First-principles data

According to DFT (PBE), hexagonal CrIr3 (P6_3/mmc) has a mean atomic volume of 13.8 Å^3/atom.

According to r2SCAN+U, monoclinic F3Mn2NbO3 (P2_1) has a mean atomic volume of 12.8 Å^3/atom.

According to DFT (r2SCAN), orthorhombic B2Os2Th (Fddd) (spin polarization neglected) has a mean atomic volume of 15.2 Å^3/atom.

According to r2SCAN+rVV10, CdTeO3 (R-3) has a mean atomic volume of 16.3 Å^3/atom. In the lab, CdTeO3 (Pnma) shows a volume of 14.95 Å³/atom (293 K, diffraction).

At the DFT (PBE) level, monoclinic Ca2MnO6Ta (P2_1/c) shows a mean atomic volume of 11.9 Å^3/atom.

At the DFT (r2SCAN) level, γ-magnesium dihydride (Pbcn) shows a mean atomic volume of 9.9 Å^3/atom. Experiment gives MgH2 (P42/mnm) a volume of 10.27 Å³/atom (diffraction).

At the DFT (PBE) level, monoclinic B2Ge3O9 (C2) shows a mean atomic volume of 15.5 Å^3/atom.

At the DFT (r2SCAN) level, cubic stannic selenite (Pa-3) shows a mean atomic volume of 15.4 Å^3/atom.

At the DFT (r2SCAN) level, wurtz-stannite Ag2GeHgS4 (Pmn2_1) shows a mean atomic volume of 23.1 Å^3/atom.

According to DFT (PBE), Mn6Ru2Cu (I4/mmm) has a mean atomic volume of 13.0 Å^3/atom.

According to DFT (r2SCAN), tetragonal CuNa2RbS2 (I4/mmm) has a mean atomic volume of 27.0 Å^3/atom.

According to r2SCAN+U, orthorhombic AgF3Ni (Pmn2_1) has a mean atomic volume of 12.6 Å^3/atom.

According to DFT (PBE), cubic TeTi3 (Pm-3n) has a mean atomic volume of 17.6 Å^3/atom.

At the r2SCAN+rVV10 level, orthorhombic BaBr3Rb (Pnma) shows a mean atomic volume of 41.3 Å^3/atom.

According to DFT (PBE), rhombohedral Ag5Te4Tl3 (R3m) has a mean atomic volume of 28.9 Å^3/atom.

At the r2SCAN+U level, cubic KMoO3 (Pm-3m) shows a mean atomic volume of 12.1 Å^3/atom.